Calculated properties

Calculations on TiW$_{6}$Ta (space group P4/mmm) with rev-vdW-DF2 yield a D(E) averaged from about 0.2 eV below to about 0.2 eV above E$_{F}$ of 0.558 states/eV per atom.
Calculations on IrTi$_{8}$ (space group I4/mmm) (at 12 gigapascals) with r²SCAN yield a D(E) averaged from about 0.2 eV below to about 0.2 eV above E$_{F}$ of 1.530 states/eV per atom.
With PBE0, we obtain for HgCdSSe (space group Ima2) (remark: doubtful: it includes the strain energy of another functional's geometry) an energy relative to the ordered Pmm2 structure of -0.219 meV atom⁻¹.
Calculations on Al$_{5}$PtFe$_{4}$ (space group P4/mmm) with MACE-MPA-0 (machine-learned potential) yield a formation enthalpy of -0.47 eV/atom.
With rev-vdW-DF2, we obtain for copper(I) dicyanamide (space group Cmcm) a volume of 13.4 A^3/atom.
Calculations on C5H3I2N (space group Fmm2) (+1.5% uniaxial strain along [100]) with r2SCAN+D3(BJ) yield a hole eff. mass (directional harmonic avg.) of 1.036 m0, an elastic strain energy of 0.159 meV atom⁻¹ and a uniaxial tensile stress (negative in compression) of 0.206 GPa.
Calculations on C$_{16}$H$_{30}$Si$_{2}$ (space group P-1) (at 1.5 gigapascals) with HSE06+D3(BJ) yield a calculated E$_{g}$^dir of 4.873 eV and a hole eff. mass (directional harmonic avg.) of 2.584 m0.
Calculations on tin disulfide (space group R-3m) (+1% equibiaxial strain in (10-10)) with r2SCAN+D3(BJ) yield a volume of 23.4 A^3/atom.
Calculations on mercurous fluoride (space group I4/mmm) (at 1 gigapascals) with optPBE-vdW yield a calculated E$_{g}$^dir of 2.221 eV.
Calculations on PbNiK$_{2}$O$_{4}$ (space group P2/m) (collinear AFM, moments changing sign from one (100) plane to the next) with r²SCAN yield a crystallographic density D$_{x}$ of 6.070 g cm⁻³ and an average nearest-neighbour interatomic distance of 2.264 angstrom.
Calculations on Hg$_{5}$MgTe$_{6}$ (space group P3m1) (uniaxial [11-20] strain of +0.5%) with r²SCAN yield a mean transverse strain ε$_{trans}$ of -0.180 %.
With MACE-MPA-0 (machine-learned potential), we obtain for WNb$_{5}$HfN$_{7}$ (space group I4mm) a frequency of the lowest Γ-point optical mode (negative values denote imaginary frequencies) of 49.03 cm-1.
With LDA, we obtain for chalcopyrite copper aluminum diselenide (uniaxially strained by +1% along [001], zero transverse strain) a calculated E$_{g}$^dir of 0.827 eV. When unstrained CuAlSe2 (chalcopyrite, I-42d) is measured, the band gap is 2.7 eV (direct).
Calculations on Al$_{3}$Cu$_{3}$Ir$_{2}$ (space group P3m1) (+1.5% equibiaxial strain in (0001)) with PBEsol (remark: doubtful) yield a mean in-plane normal stress in the tension-positive convention of 5.269 GPa.
Calculations on Au$_{3}$La$_{3}$Sb$_{4}$ (space group I-43d) with GW (G0W0@HSE06) yield a calculated E$_{g}$^dir of 1.177 eV. In the lab, it shows a smallest direct gap of 0.7 eV (polycrystal, optical reflectivity).
Calculations on Ga$_{2}$NiLu$_{3}$Ge$_{3}$ (space group P-62m) with r²SCAN yield a volume of 18.4 A^3/atom.
With r²SCAN, we obtain for manganese(II) oxide (space group R-3m) a volume of 10.8 A^3/atom. As measured, MnO (Fm-3m) has a volume of 10.97 Å³/atom (diffraction).
Calculations on orthorhombic bismuth selenide (space group Pnma) (+1.5% biaxial strain in (001), no Poisson relaxation) with GW (G0W0@r2SCAN) (remark: doubtful: the step to a band edge, which was taken from another method's bands, may not hold here) yield a calculated E$_{g}$^dir of 1.474 eV. When unstrained Bi2Se3 (tetradymite, R-3m) is measured, the band gap is 0.27 eV (298 K).
Calculations on ScIn3AlN5 (space group Imm2) (+3% biaxial strain in the (001) plane, other dimensions held) with GAM yield an elastic strain energy of 20.96 meV atom⁻¹ and a mean in-plane normal stress in the tension-positive convention of 7.338 GPa.
Calculations on AuBiS (space group P1) with optB88-vdW yield a volume of 27.9 A^3/atom.
Calculations on ZnMg$_{2}$BN$_{3}$ (space group P6$_{3}$/mmc) (-0.75% equibiaxial strain in (0001)) with PET-OMat-S (machine-learned potential) yield an elastic strain energy of 1.087 meV atom⁻¹ and a mean in-plane normal stress in the tension-positive convention of -1.904 GPa.
With r2SCAN+D3(BJ), we obtain for 1T-niobium ditelluride (space group P-3m1) (uniaxial [11-20] strain of -2.4%) a mean transverse strain ε$_{trans}$ of 0.646 %.
With PBEsol, we obtain for Bi$_{2}$KRbCs$_{4}$ (space group P-62m) a formation enthalpy of -0.39 eV/atom.
Calculations on CuInO (space group R-3m) with N12 (remark: doubtful: the average over energy may be far from the value at the Fermi level itself, and can even change the other way) yield a D(E) averaged from about 0.4 eV below to about 0.4 eV above E$_{F}$ of 0.208 states/eV per atom.